DFT results

AlNbO4 in No. 60, under biaxial strain of -2.4% in the (001) plane by DFT-r2SCAN → strain energy 16.23 meV per atom, average in-plane stress (tensile positive) -11.08 GPa
Co2Cu in No. 139 by DFT (LDA) → net magnetization 1.05 μB per atom
ordered Ga0.5Al0.5Sb in No. 160 by DFT-PBEsol → mean atomic volume 29.0 A^3/atom
TaWMo2S8 in No. 25, +0.8% strain applied along the [001] axis by GFN1-xTB (tight binding) → N(E) within ~0.4 eV of EF 0.306 states/eV per atom, strain energy 0.542 meV per atom, uniaxial normal stress (compression negative) 1.258 GPa
CaSrTi2O6 in No. 25 by DFT-PBE (remark: doubtful) → directionally averaged hole effective mass (harmonic mean) 1.337 m₀
CoNiSb6 in No. 12, under biaxial strain of -2% in the (001) plane by DFT-PBEsol → mean atomic volume 23.1 A^3/atom
WMoGeSi3 in No. 38 by optB88-vdW → computed VBM–CBM gap 0.00 eV
BaS2 in I4/mmm by TPSS → computed VBM–CBM gap 1.34 eV; vs measured: BaS2 (C2/c): band gap 2.72 eV (nanostructure, diffuse reflectance)
Mo4FeNiB4 in C2/m by revPBE → formation energy from the elements -0.47 eV atom⁻¹
InGa2As3 in Imm2, +3% uniaxial strain along [001] by DFT-PBE → maximum distance from In to its first-shell neighbors 2.685 Å, mean lateral strain ε_lat -0.891 %
orthorhombic SiS2, -0.75% strain applied along the [010] axis by PBE+D3(BJ) → mean atomic volume 23.6 A^3/atom; vs measured: unstrained SiS2 (Ibam): volume 24.65 Å³/atom (diffraction)
ordered Si1.5Ge0.5C in No. 156, under an applied pressure of 8 GPa by DFT (LDA) → N(E) within ~0.2 eV of EF 0.235 states/eV per atom
SrSnO2 in No. 99 by rVV10 → directionally averaged hole effective mass (harmonic mean) 0.699 m₀
TiWPS in No. 187 by LAK → N(E) within ~0.2 eV of EF 0.588 states/eV per atom
TaNbN in P4/nmm by DFT-r2SCAN → N(E) within ~0.2 eV of EF 0.525 states/eV per atom
Li2CO3 in No. 12 by RPBE → computed VBM–CBM gap 4.46 eV; vs measured: Li2CO3 (C2/c): optical gap 7.5 eV (roughly, between 7.1 and 7.6 eV by the onset's assumed shape, at 295 K, by reflection electron energy loss spectroscopy)
eta-Cu2In in P63/mmc by DFT (LDA) (remark: doubtful: it includes the strain energy of another functional's geometry) → formation energy from the elements 0.08 eV atom⁻¹; vs measured: formation enthalpy -24 kJ/mol (η)
CuSn3O4, nanosheet by DFT-PBEsol → N(E) within ~0.2 eV of EF 0.211 states/eV per atom, spin polarization near the Fermi level 14.97 %, largest local spin magnetic moment μ_spin 0.265 Bohr magnetons
MoSSe in No. 187, +0.5% strain applied along the [0001] axis by SevenNet-l3i5+D3(BJ) (machine-learned potential) → lowest optical-branch frequency at the BZ center (negative for an imaginary mode) 15.86 cm-1
zinc blende AlAs in No. 216, applied [110]–[001] shear of +6.75% by HSE06@PBE → computed minimum direct energy gap 2.327 eV; vs measured: unstrained AlAs (zincblende, F-43m): smallest direct gap 2.95 eV (300 K)
Zr3Mo4Mn6B in No. 194 by DFT-PBE → net magnetization 0.94 μB per atom
NbSTe in No. 216 by PET-OMat-S (machine-learned potential) (remark: doubtful: the cell is unstable against strain in DFT) → VRH shear modulus G 15.29 GPa, Young's modulus (Voigt–Reuss–Hill average) 41.65 GPa, elastic stiffness coefficient c11 68.05 GPa, elastic stiffness coefficient c12 41.73 GPa, elastic stiffness coefficient c44 16.89 GPa, ν_VRH 0.362
Sc3BiO6 in No. 146, +1% strain applied along the [0001] axis by DFT-PBEsol → strain energy 0.482 meV per atom, uniaxial normal stress (compression negative) 1.480 GPa
NaMnH3 in Pm-3m, -1.5% biaxial strain in the (111) plane by DFT-PBEsol (remark: not the ground state) → net magnetization 0.00 μB per atom
ordered Ga0.4Al0.6As in No. 160, under biaxial strain of -4.5% in the (10-10) plane by PET-OMat-S (machine-learned potential) → mean atomic volume 22.2 A^3/atom
Ga2SbCl in No. 187 by DFT (LDA) → mean atomic volume 25.8 A^3/atom
ZrVN2 in P4/mmm, on the lattice of ZrTiN2 by DFT-PBEsol → N(E) within ~0.2 eV of EF 0.783 states/eV per atom, average Fermi velocity 3.484 10⁵ m/s, spin polarization near the Fermi level 48.89 %, largest local spin magnetic moment μ_spin 1.205 Bohr magnetons
Na2CoFeO4 in No. 164 by DFT-r2SCAN (remark: doubtful) → N(E) within ~0.2 eV of EF 0.439 states/eV per atom, spin polarization near the Fermi level 13.07 %
Ag2Co2AlGaO6 in No. 25, +2.4% (001) biaxial strain, out-of-plane dimension fixed by DFT-PBE (remark: not the ground state) → N(E) within ~0.4 eV of EF 0.436 states/eV per atom, spin polarization near the Fermi level -89.79 %, largest local spin magnetic moment μ_spin 2.423 Bohr magnetons, strain energy 11.31 meV per atom, average in-plane stress (tensile positive) 5.643 GPa
CoPt in P63/mmc, spins ferromagnetic by DFT (LDA) → net magnetization 1.07 μB per atom; vs measured: CoPt (L1_0, P4/mmm): saturation moment per atom 0.95 μB (sample only partially ordered, neutron diffraction)
Heusler Co2MnGa in Fm-3m, +4.5% uniaxial strain along [110] by DFT-PBE → computed VBM–CBM gap 0.00 eV; vs measured: unstrained Co2MnGa (L2_1 full Heusler, Fm-3m): band gap 0 eV (metallic, no gap)
KAgCl2 in No. 164 by DFT (LDA) → mean atomic volume 23.3 A^3/atom